SiGe (I-4m2) (-2.4% biaxial strain in the (001) plane) was studied in PET-OMAD-S (machine-learned potential), where its lowest optical phonon frequency at Γ (imaginary shown as negative) equals 77.62 cm⁻¹.

Within GGA-PBE, Hf4PdCd (C2/m) (-1% uniaxial strain along [010]) is found to have a mean atomic volume of 21 Å3/atom.

CoNi3Si4 (R3) (+2% uniaxial strain along [0001]) was studied in GGA-PBEsol, where its mean atomic volume equals 11 Å3/atom.

When unstrained Co (hcp, P63/mmc) is measured, a = 2.51, c = 4.068 Å (298 K). When unstrained Co (α, hcp, P63/mmc) is measured, the density is 8.9 g/cm³ (293 K). hcp Co (P63/mmc) (+1.2% biaxial strain in the (0001) plane) was studied in GGA-PBEsol, where its unit-cell edge length a equals 2.484 Å, its c-axis lattice parameter equals 3.935 Å, its crystal density equals 9.310 g/cm^3, its average distance from each atom to its closest neighbor equals 2.435 Å, its shortest Co–neighbor distance in the first coordination shell equals 2.435 Å and its maximum distance from Co to its first-shell neighbors equals 2.484 Å.

HfMoC₂ (hafnium molybdenum carbide) (R3m, rhombohedral) was studied in MACE-MPA-0 (machine-learned potential), where its mean atomic volume equals 14 Å3/atom.

Within GGA-PBEsol, YPaO₄ (yttrium protactinium oxide) (I4₁/amd, tetragonal) ((001) biaxial strain, ε = +4.5%) is found to have a computed VBM–CBM gap of 2.6 eV.

the Re-Ru compound ReRu₉ (P6̄m2, hexagonal) was studied in PET-OMat-S (machine-learned potential), where its mean atomic volume equals 14 Å3/atom.

In experiments on MgAg2Cd (Fm-3m), the volume is 18.29 Å³/atom (diffraction). Within PET-OMAD-S (machine-learned potential), the Mg-Ag-Cd compound MgAg₂Cd (Fm3̄m, cubic) is found to have a mean atomic volume of 18 Å3/atom.

Within WC, AlBN₂ (R3m, rhombohedral) is found to have a computed smallest valence-to-conduction band gap at the same k-point of 3.875 eV.

Within SevenNet-0 (machine-learned potential), KCuMnN₂ (potassium copper manganese nitride) (P4̄m2, tetragonal) is found to have an E_form of -0.1 eV per atom.

NaAuTe (sodium gold telluride) (P6₃/mmc, hexagonal) (uniaxial strain ε = +0.5% along [0001]) was studied in GGA-PBE, where its average strain perpendicular to the loading direction equals -0.031 %.

MnPtCo6 (P4/mmm) (+1.12% shear strain between [001] and [100]) was studied in PET-OMat-S (machine-learned potential) (remark: not the ground state), where its strain energy equals 0.544 meV/atom and its σ_shear equals 1.328 GPa.